DFT results

With r2SCAN+rVV10, we obtain for ordered Hg0.2Zn0.8Se (R3m, No. 160) a total magnetic moment per atom of 0.00 μ_B/atom.

Calculations on Cd32 Hg16 O1 Sr16 (C2/m, No. 12) (no spin) with r2SCAN yield a density ρ of 8.02 g/cm³, an E_coh per atom of 1.55 eV per atom and a total DOS at the Fermi energy of 0.485 per eV per atom.

With r2SCAN+rVV10, we obtain for Hg1 In1 Sb1 Te1 (R3m, No. 160) a formation energy of -0.19 eV per atom.

Calculations on stannite CuZn2InSe4 with HSE06 yield a total magnetic moment per atom of 0.00 μ_B/atom.

With r2SCAN+rVV10, we obtain for Nb3AsTe3 (P63/m) (face: (1 0 0)) a surface energy of the most stable (100) termination of 0.53 J m⁻² and an electron work function ϕ of the (100) facet in its energetically favoured termination of 5.07 eV.

Calculations on Hg1 Mg2 Se3 (Cc, No. 9) with DD-RSH-CAM with spin-orbit coupling yield a calculated VBM–CBM gap of 2.72 eV.

Calculations on LTT La2NiO4 with HSE06 yield a volume of 13.6 Å³ per atom. In the lab, La2NiO4 (P42/ncm) shows a volume of 13.51 Å³/atom (diffraction).

Calculations on the (041) Ca2 In1 N1 surface (Cmcm, No. 63) with r2SCAN yield a WF of 3.03 eV.

With r2SCAN, we obtain for the (112) surface of Y2In (Pnma) a γ_surf of 1.11 J m⁻².

Calculations on F6 Hg1 Sn1 (R-3, No. 148) with DD-RSH-CAM yield a calculated DD-RSH-CAM band gap of 7.98 eV.

Calculations on BaAlBO4 (C2) with HSE06 yield a calculated VBM–CBM gap of 5.86 eV.

Calculations on ZrGeTe3 (R-3) with r2SCAN+rVV10 yield a formation energy of -0.58 eV per atom.